Simulation summary

1. hcp Au [P63/mmc]: LDA (remark: without LO-TO splitting) highest optical phonon frequency at Γ 154 cm^-1
2. Sn<sub>2</sub>GeSi [P-4m2]: MACE-MPA-0 (machine-learned potential) (remark: without LO-TO splitting) highest optical phonon frequency at Γ 295 cm^-1
3. C<sub>5</sub>Ge<sub>2</sub>Si<sub>5</sub> [Pmm2]: PET-MAD-S 1.6 (machine-learned potential) (remark: without LO-TO splitting) highest optical phonon frequency at Γ 879 cm^-1
4. cubic BAs [F-43m], -0.8% biaxial strain parallel to (001): PET-OMat-S (machine-learned potential) (remark: without LO-TO splitting) highest optical phonon frequency at Γ 695 cm^-1 [observed: unstrained BAs (zinc blende, F-43m): highest zone-centre phonon = 698 cm⁻¹ (single crystal, 294 K, Raman spectroscopy)]
5. La3TiO6 [Pm]: MACE-MPA-0 (machine-learned potential) (remark: without LO-TO splitting) highest optical phonon frequency at Γ 452 cm^-1
6. HfTiN2 [P-6m2]: PBE (remark: without LO-TO splitting) highest optical phonon frequency at Γ 664 cm^-1
7. TiSiC<sub>2</sub> [P3m1], -0.8% biaxial strain parallel to (11-20): MACE-MPA-0 (machine-learned potential) (remark: without LO-TO splitting) highest optical phonon frequency at Γ 640 cm^-1
8. TiSiO4 [Cmmm], +3% biaxial strain in the (001) plane: LDA (remark: without LO-TO splitting) highest optical phonon frequency at Γ 811 cm^-1
9. rhombohedral GaLaO<sub>3</sub>, -1.2% biaxial strain parallel to (0001): r²SCAN (remark: without LO-TO splitting) highest optical phonon frequency at Γ 743 cm^-1
10. YInZr<sub>2</sub>N<sub>4</sub> [Cmmm]: PET-OMat-S (machine-learned potential) (remark: without LO-TO splitting) highest optical phonon frequency at Γ 549 cm^-1
11. TaNb<sub>4</sub>CN<sub>4</sub> [Amm2]: PET-OMAD-S (machine-learned potential) (remark: without LO-TO splitting) highest optical phonon frequency at Γ 610 cm^-1
12. In<sub>3</sub>Br<sub>2</sub>I [P-6m2]: PBEsol (remark: without LO-TO splitting) highest optical phonon frequency at Γ 116 cm^-1